Computed values

Compound  Space group  Case  Functional  Remark  Result  measured
Bi₂Ga₂GeTe₇  P3m1, no. 156  at a pressure of 6 GPa  r2SCAN+rVV10  -  average volume per atom 26.7 Å³/atom  -
HfMn₂O₆Sn  R3, no. 146  -  DFT-PBE  -  mass density 6.894 g/cc; average nearest-neighbor distance 2.071 Å; lattice parameter a 5.402 Å; c 14.38 Å; ⟨d⟩ from the Hf site to its 6 NNs 2.103 Å  -
Pb2SnS2Se  Imm2  -3% biaxial strain in the (001) plane  DFT-PBEsol  -  lattice parameter a 4.048 Å; lattice constant b 5.747 Å; c 12.85 Å; mass density 7.516 g/cc; average nearest-neighbor distance 2.873 Å; shortest S–X distance (X in the first shell) 2.868 Å  -
TaW2  Fmmm  +2% uniaxial strain along [100]  EAM (force field)  -  average volume per atom 16.6 Å³/atom  -
AlAs₂In₃N₂  Pm, no. 6  -0.75% uniaxial strain parallel to [100]  DFT-PBEsol  -  longest Al bond length in the first coordination shell 2.022 Å; average transverse strain 0.257 %  -
Cr₂O₁₃V₄  Fmmm, no. 69  -  PBE+U  -  average volume per atom 11.9 Å³/atom  Cr2O13V4 (P21/c): volume 14.33 Å³/atom (298 K, diffraction)
WPt  Pmma  -  DFT-PBE  -  E_f -0.24 eV atom⁻¹  -
Yb2Ti2O7  Fd-3m  -  DFT-PBEsol  -  lattice parameter a 9.944 Å; mass density 7.481 g/cc; average nearest-neighbor distance 2.002 Å; shortest Ti–X distance (X in the first shell) 1.945 Å; longest Ti bond length in the first coordination shell 1.945 Å  a = 10.007 Å (cubic pyrochlore, 100 K, neutron powder diffraction), density 7310 kg/m³, or 7.31 g/cm³
Ge₂Si₃  Cm, no. 8  -  DFT-PBEsol  -  lattice parameter a 12.97 Å; lattice constant b 3.914 Å; c 9.583 Å; mass density 3.601 g/cc; average nearest-neighbor distance 2.374 Å; lattice parameter β (conventional cell) 119.5 °  -
Ta2NbN3  Cm  -1.6% biaxial strain in the (001) plane  DFT (LDA)  doubtful  average DOS within approximately ±0.2 eV of the Fermi level 0.059 states/eV per atom  -
O₄RuTi  Cmmm, no. 65  -  DFT-PBE  -  average volume per atom 10.8 Å³/atom  -
InN₂Sc  R3̄m, no. 166  -  DFT-PBEsol  -  computed direct gap E_g,dir 2.519 eV  -